Simulation summary

1. ordered Rb₀.₅K₀.₅P₃ (No. 97): MGGAC (remark: doubtful) hole effective mass (harmonic mean over directions) 0.504 m₀
2. O8 Sn1 Ti3 (No. 3), [100] axis strained uniaxially by +1.5%: r²SCAN longest Ti bond length in the first coordination shell 2.157 angstrom, mean lateral strain ε_lat -0.545 %
3. Ca2 O6 Rh1 Zn1 (No. 12): GGA-PBEsol mean density of states in a window of roughly ±0.2 eV centred on E_F 0.414 states/eV per atom, spin polarization near E_F -10.72 %, largest on-site spin moment 1.209 μ_B
4. Hg1 K2 Se4 Si1 (No. 121), in the K₂HgGeSe₄ lattice: GGA-PBEsol K_0 22 GPa
5. Co2 Fe1 Sn1 (No. 123), (001) plane strained biaxially by +0.8%: r²SCAN net magnetization 1.48 μB per atom [measured: Co2 Fe1 Sn1 (Fm-3m): saturation moment per atom = 1.295 μB (film, 5 K, magnetometry)]
6. Br6 Cl1 Cu3 I2 (No. 12): r²SCAN V/N 27.6 Å³/atom
7. In1 P4 Sc1 Y2 (No. 119): r²SCAN V/N 21.7 Å³/atom
8. Tl2NaSbO4 (I-4): GAM lowest zone-centre optic mode frequency (negative when imaginary) -25.47 1/cm, average high-frequency dielectric constant 4.213, direction-averaged n(0) 2.053
9. Zn3Hg5Se4Te4 (Cm), Cm order with 58% unlike pairs: r²SCAN ΔH_f -0.36 eV atom⁻¹
10. Ba2 I1 Ni1 (No. 11): GGA-PBEsol calculated band-gap energy 0.00 eV
11. Mg3 Mn1 O4 (No. 47): r²SCAN electron effective mass 0.36 m₀
12. Ag1 Au1 In4 Ni2 (No. 10): r²SCAN K_0 89 GPa
13. O6 Ta2 Ti1 (No. 12), C2/m-ordered, unlike-pair fraction 67%: GGA-PBEsol mean density of states in a window of roughly ±0.4 eV centred on E_F 0.479 states/eV per atom, spin polarization near E_F 4.91 %, largest on-site spin moment 0.446 μ_B
14. Au2ZnGeSe4 (Pmn21): evGW0@r²SCAN calculated band-gap energy 1.34 eV
15. Fe2 Mg4 Rh8 Sc1 Zr1 (No. 139): PET-OMat-S (machine-learned potential) arithmetic mean of the Voigt and Reuss shear moduli 66.14 GPa, Hill-averaged Young's modulus 172.2 GPa, elastic stiffness constant C11 215.2 GPa, elastic stiffness constant C12 106.7 GPa, elastic stiffness constant C13 109.6 GPa, elastic stiffness constant C33 219.6 GPa
16. Mg1 Se1 Te3 Zn3 (No. 160): PET-MAD-S 1.6+D3(BJ) (machine-learned potential) elastic stiffness constant C44 17.64 GPa, ν_VRH 0.310, speed of sound (longitudinal, polycrystalline) 3.894 km/s, speed of sound (shear waves, polycrystal) 2.041 km/s, Θ_D (elastic) 225.1 K
17. Ni3 Pt4 Sn1 (No. 139), without spin polarization: LDA mean density of states in a window of roughly ±0.4 eV centred on E_F 1.374 states/eV per atom
18. Ag2 Ir1 Mn3 (No. 6), (001) plane strained biaxially by -3%, remaining dimensions unchanged: HSE calculated band-gap energy 0.00 eV
19. Cu2 Mg1 Y1 (No. 194), pressurized to 20 GPa: r²SCAN volume change -16.55 %
20. Nb5 Se2 (No. 139): r²SCAN+rVV10 (remark: doubtful) mean density of states in a window of roughly ±0.2 eV centred on E_F 0.685 states/eV per atom
21. CoNi4Ru2Al4 (P3m1), +2.25% shear strain between [11-20] and [1-100]: HSE mean density of states in a window of roughly ±0.4 eV centred on E_F 0.278 states/eV per atom, spin polarization near E_F -4.08 %, largest on-site spin moment 1.598 μ_B
22. As4 Ba1 Ca1 Mn4 (No. 6), (001) plane strained biaxially by -1%: r²SCAN (remark: doubtful: the result may have an error that comes from the set-up or the analysis) net magnetization 0.01 μB per atom
23. Co3 Fe3 Pt2 (No. 69): GGA-PBEsol mean density of states in a window of roughly ±0.2 eV centred on E_F 1.004 states/eV per atom, spin polarization near E_F -44.04 %, largest on-site spin moment 2.711 μ_B
24. Co1 Fe1 Ga1 (No. 194): r²SCAN V/N 12.1 Å³/atom
25. zinc tungstate (No. 13), in the MnWO₄ lattice: r²SCAN (remark: doubtful) hole effective mass (harmonic mean over directions) 1.709 m₀
26. Bi1 Ti1 (No. 198): GGA-PBEsol ΔH_f -0.22 eV atom⁻¹
27. Ag4 In4 S3 Se5 (No. 1), (001) plane strained biaxially by -1%: GGA-PBEsol V/N 25.7 Å³/atom
28. aluminium vanadate (No. 63): MS1 (remark: doubtful: it includes the strain energy of another functional's geometry) ΔH_f -2.69 eV atom⁻¹
29. Ga2 Ir2 Mg1 (No. 127): GGA-PBEsol V/N 15.1 Å³/atom
30. Hf2TiSe4Te2 (C2/m): r²SCAN+D3(BJ) ΔH_f -1.27 eV atom⁻¹
31. C₁₀H₈BCl₂N₂ (No. 2): rVV10 K_0 15 GPa
32. Ga3Al5Sb7As (R3m): mBEEF calculated band-gap energy 0.55 eV